Simulation summary

crystal, space group, case, method, remark, result, lab value
SrAlB2O6, #148, P = 2 GPa, DFT (LDA), -, average volume per atom 10.1 Å3/atom, -
Ca2IrPtO6, #164, at the lattice parameters of Ba2IrPtO6, MS-PBEl, -, "near-Fermi-level density of states (DOS, window half-width ≈ 0.2 eV) 0.661 states/eV per atom; spin polarization P close to the Fermi level -68.84 %; highest spin moment of any atom 0.499 μ_B", -
C6Cl4S6Ru2, #12, P = 2 GPa, rVV10, -, harmonic mean of the directional hole effective masses 1.101 mₑ, -
FeCo7, #69, -, rMS-RPBEl, doubtful: it includes the strain energy of another functional's geometry, total-energy difference E − E_Fm-3m 5.67 meV atom⁻¹, -
CuCd2ScTe4, #42, -, DFT-PBEsol, -, average volume per atom 31.8 Å3/atom, -
RuAl3Co2, #156, -, DFT-r2SCAN, -, reflectance at 589 nm 71.64 %; index of refraction at 589 nm 2.797; absorption index k at 589 nm 5.004; index of refraction at 193 nm 0.803; absorption index k at 193 nm 2.276, -
PbCO3, #59, P = 2 GPa, r²SCAN+rVV10, -, average volume per atom 11.7 Å3/atom, PbCO3 (Pnma) at ambient pressure: volume 13.54 Å³/atom (diffraction)
HgCdSeTe, #156, -, SevenNet-0 (machine-learned potential), -, average volume per atom 33.5 Å3/atom, -
ZnIn4P4Te, R3m, -, SevenNet-0 (machine-learned potential), -, ΔH_f -0.26 eV per atom, -
BeO, #136, -, mBEEF, -, harmonic mean of the directional hole effective masses 1.223 mₑ; median optical excitation energy 15.47 eV, -
Cd2ZnS2Se, #156, -, DFT (LDA), -, electron band mass 0.10 mₑ, -
Ag6BiSbS4Se4, #1, -, DFT-r2SCAN, -, lattice parameter a 7.218 Å; b-axis lattice constant 7.254 Å; c 8.424 Å; theoretical density 5.662 g/cm3; mean NN distance 2.499 Å, -
Sc4SeS2, #166, -, SevenNet-0 (machine-learned potential), -, G_Hill 23.32 GPa; Young's modulus (Voigt–Reuss–Hill average) 61.67 GPa; elastic tensor component C11 82.74 GPa; elastic tensor component C12 33.96 GPa; elastic tensor component C13 49.28 GPa; elastic tensor component C33 98.97 GPa, -
V2MoO8, #35, "[100] axis strained by +1.5%, remaining dimensions unchanged", DFT-PBEsol, -, electron band mass 0.91 mₑ, -
SiGeO4, #82, -, MACE-MPA-0 (machine-learned potential), -, elastic tensor component C44 21.60 GPa; Poisson's ratio from the Hill-averaged bulk and shear moduli 0.151; v_L (polycrystal) 4.653 km/s; transverse wave speed c_T in a polycrystalline solid 2.983 km/s; Debye temperature from elastic constants 385.0 K, -
Hg3ZnTe4, #7, -, PBEsol+D3(BJ), doubtful: it includes the strain energy of another functional's geometry, ΔE relative to the I-42m configuration 4.019 meV atom⁻¹, -